First-principles data

Gd3AsO3 in C2/m, monoclinic by r²SCAN -> largest atom-resolved magnetic moment 6.85 Bohr magnetons, μ_0M_s 0.00 T, magnetic energy difference ΔE = E_other − E_FM (lowest-energy other order) -6 meV per magnetic atom
Pr2NpO4Se in R-3m, rhombohedral by r2SCAN+U (remark: 4f moments left out; the magnetic order is undecided) -> largest atom-resolved magnetic moment 2.70 Bohr magnetons, μ_0M_s 0.25 T, magnetic energy difference ΔE = E_other − E_FM (lowest-energy other order) 0.0 meV per magnetic atom
Tb5Fe12Sb7 in P4/mmm, tetragonal by r²SCAN (remark: 4f moments left out; the magnetic order is undecided) -> largest atom-resolved magnetic moment 3.10 Bohr magnetons, μ_0M_s 0.78 T, unsigned degree of spin polarisation at E_F 26 %, magnetic energy difference ΔE = E_other − E_FM (lowest-energy other order) 0.0 meV per magnetic atom
nickel(II) tellurite (NiTeO3) in Pnma, orthorhombic by r2SCAN+U -> largest atom-resolved magnetic moment 1.70 Bohr magnetons, μ_0M_s 0.00 T, magnetic energy difference ΔE = E_other − E_FM (lowest-energy other order) -23.9 meV per magnetic atom; vs expt.: ordered moment = 1.88 μB (for Ni, along b, 2.5 K, neutron powder diffraction)
SrLaRu2O6 in Pmn21, orthorhombic by r²SCAN -> largest atom-resolved magnetic moment 0.88 Bohr magnetons, μ_0M_s 0.28 T, unsigned degree of spin polarisation at E_F 100 %, magnetic energy difference ΔE = E_other − E_FM (lowest-energy other order) 36 meV per magnetic atom
Ba3Ag in Pnma, orthorhombic by r²SCAN (remark: the magnetic order is undecided) -> largest atom-resolved magnetic moment 0.08 Bohr magnetons, μ_0M_s 0.05 T, unsigned degree of spin polarisation at E_F 20 %
KV6S8 in P-6, hexagonal by r²SCAN -> largest atom-resolved magnetic moment 1.85 Bohr magnetons, μ_0M_s 0.00 T, magnetic energy difference ΔE = E_other − E_FM (lowest-energy other order) -169 meV per magnetic atom
LiFe2GaRh2O8 in P43212, tetragonal by r2SCAN+U -> largest atom-resolved magnetic moment 3.74 Bohr magnetons, μ_0M_s 0.00 T, magnetic energy difference ΔE = E_other − E_FM (lowest-energy other order) -19 meV per magnetic atom
BaPbFeNbO6 in Aem2 by r2SCAN+U -> largest atom-resolved magnetic moment 3.94 Bohr magnetons, μ_0M_s 0.00 T, magnetic energy difference ΔE = E_other − E_FM (lowest-energy other order) -16 meV per magnetic atom
manganese germanium phosphide chalcopyrite by r²SCAN -> largest atom-resolved magnetic moment 3.92 Bohr magnetons, μ_0M_s 0.00 T, magnetic energy difference ΔE = E_other − E_FM (lowest-energy other order) -195 meV per magnetic atom
NaCaTi3NbV2Co6Sb8 in Pm, monoclinic by r²SCAN -> largest atom-resolved magnetic moment 0.55 Bohr magnetons, μ_0M_s 0.00 T
CaOs2O6 in P-31m, trigonal by r²SCAN -> largest atom-resolved magnetic moment 1.24 Bohr magnetons, μ_0M_s 0.00 T, magnetic energy difference ΔE = E_other − E_FM (lowest-energy other order) -187 meV per magnetic atom
Pa3Ru2RhSn3 in P-62m by r²SCAN -> largest atom-resolved magnetic moment 0.33 Bohr magnetons, μ_0M_s 0.07 T, unsigned degree of spin polarisation at E_F 78 %, magnetic energy difference ΔE = E_other − E_FM (lowest-energy other order) 4 meV per magnetic atom
YMnCo4 in F-43m, cubic by r²SCAN -> largest atom-resolved magnetic moment 3.95 Bohr magnetons, μ_0M_s 1.41 T, unsigned degree of spin polarisation at E_F 77 %, magnetic energy difference ΔE = E_other − E_FM (lowest-energy other order) 97 meV per magnetic atom
Na4NiRuO6 in C2, monoclinic by r2SCAN+U -> largest atom-resolved magnetic moment 1.46 Bohr magnetons, μ_0M_s 0.00 T, magnetic energy difference ΔE = E_other − E_FM (lowest-energy other order) -25 meV per magnetic atom
vanadium(II) oxide (VO) in P63/mmc, hexagonal by HSE -> largest atom-resolved magnetic moment 2.10 Bohr magnetons, μ_0M_s 0.00 T
FeNiB2 in Amm2, orthorhombic by r²SCAN -> largest atom-resolved magnetic moment 1.80 Bohr magnetons, μ_0M_s 0.00 T, unsigned degree of spin polarisation at E_F 0.00 %, magnetic energy difference ΔE = E_other − E_FM (lowest-energy other order) -11 meV per magnetic atom
Li6BiTe2 in P-3m1, trigonal by r2SCAN+D4 -> largest atom-resolved magnetic moment 0.08 Bohr magnetons, μ_0M_s 0.01 T, unsigned degree of spin polarisation at E_F 14 %
Ag4NiCo2MnO8 in P2/m, monoclinic by r2SCAN+U (remark: the magnetic order is undecided) -> largest atom-resolved magnetic moment 2.65 Bohr magnetons, μ_0M_s 0.06 T, magnetic energy difference ΔE = E_other − E_FM (lowest-energy other order) -22 meV per magnetic atom
NiMn3N4 in I4/mmm, tetragonal by r²SCAN -> largest atom-resolved magnetic moment 3.25 Bohr magnetons, μ_0M_s 0.00 T, unsigned degree of spin polarisation at E_F 0.00 %, magnetic energy difference ΔE = E_other − E_FM (lowest-energy other order) -102.1 meV per magnetic atom
FeCo7 in Fm-3m, cubic by r²SCAN -> largest atom-resolved magnetic moment 2.93 Bohr magnetons, μ_0M_s 2.07 T, unsigned degree of spin polarisation at E_F 59 %, magnetic energy difference ΔE = E_other − E_FM (lowest-energy other order) 184 meV per magnetic atom
Ti6CoIr in Pm-3, cubic by r²SCAN -> largest atom-resolved magnetic moment 0.98 Bohr magnetons, μ_0M_s 0.22 T, unsigned degree of spin polarisation at E_F 9 %
MgCoIn in P42/mmc, tetragonal by r²SCAN -> largest atom-resolved magnetic moment 1.41 Bohr magnetons, μ_0M_s 0.00 T, unsigned degree of spin polarisation at E_F 0.00 %, magnetic energy difference ΔE = E_other − E_FM (lowest-energy other order) -90 meV per magnetic atom
Ti3Mn4FeCo4Ge4 in R3m, rhombohedral by r²SCAN -> largest atom-resolved magnetic moment 3.09 Bohr magnetons, μ_0M_s 0.24 T, unsigned degree of spin polarisation at E_F 95 %, magnetic energy difference ΔE = E_other − E_FM (lowest-energy other order) -86 meV per magnetic atom